Sr₂MnCdO₂Se₂ (space group Cm)
functional: HSE06 hybrid DFT
highest zone-centre vibration of the computed cell: 592.5 cm⁻¹
largest spin moment on one atom: 4.035 μB

KNbO3 (space group Amm2), -1.2% biaxial strain in the (001) plane
functional: WC
volume: 12.7 Å³ per atom
experiment: unstrained KNbO3 (Amm2): volume 12.94 Å³/atom (diffraction)

MgHgO2 (space group Pmmn)
functional: DFT-LDA
formation energy: -1.67 eV per atom

Ti₃AuRh₂ (space group P4/mmm)
functional: PBEsol+SOC
density of states within about 0.2 eV of the Fermi level: 1.185 states/eV per atom
largest spin moment on one atom: 0.331 μB
largest orbital moment on one atom, in size: 0.002 μB

Ga₂SeS (space group R3m), +1% uniaxial deformation along [11̄00]
functional: SevenNet-l3i5+D3(BJ) (machine-learned potential)
energy relative to the unstrained cell: 0.522 meV/atom
uniaxial stress, positive in tension: 0.732 GPa

Ni₂Sn₃ (space group P6₃/mmc)
functional: PET-OMAD-S (machine-learned potential)
elastic constant C44: 58.10 GPa
Poisson's ratio (Hill average): 0.305
longitudinal speed of sound in a polycrystal: 4.360 km/s
transverse speed of sound in a polycrystal: 2.311 km/s
elastic Debye temperature: 291.5 K

AlIn₃P₂AsSb (space group P1), +1% uniaxial deformation along [010]
functional: MACE-MPA-0+D3(BJ) (machine-learned potential)
lowest optical phonon at the zone centre (negative if imaginary): 59.47 cm⁻¹

Sn₄Ge₇Si (space group P3m1), under biaxial strain of -3% in the (0001) plane, other dimensions fixed
functional: MACE-MPA-0 (machine-learned potential)
lowest optical phonon at the zone centre (negative if imaginary): 29.24 cm⁻¹

Sr₂ZnTe₂F₂ (space group P4̄m2), under biaxial strain of +3.6% in the (100) plane, other dimensions fixed
functional: GGA-PBEsol
remark: without LO-TO splitting
highest zone-center phonon: 255 cm⁻¹

Na₂CdBr₄ (space group Cmmm)
functional: GGA-PBEsol
electron effective mass: 0.36 electron masses

Y₃TaS₇ (space group Cmcm)
functional: rVV10
calculated band gap: 0.88 eV

La2YScO6 (space group P-6m2)
functional: MACE-MPA-0 (machine-learned potential)
volume: 20.0 Å³ per atom

BaY (space group Pmmn)
functional: r2SCAN meta-GGA
remark: doubtful
electron-phonon coupling constant λ: 0.799
electrons' mean free path at 300 K: 1.412 nm

AuPbAs (space group R3m)
functional: GGA-PBEsol
elastic constant C44: 4.64 GPa
Poisson's ratio (Hill average): 0.349

Be₃ZnS₃Te (space group R3m)
functional: TASK
remark: doubtful
hole mass (harmonic mean over directions): 0.444 m_e

Si₂STe₃ (space group Cm)
functional: r²SCAN+D3(BJ)
hole mass (harmonic mean over directions): 1.381 m_e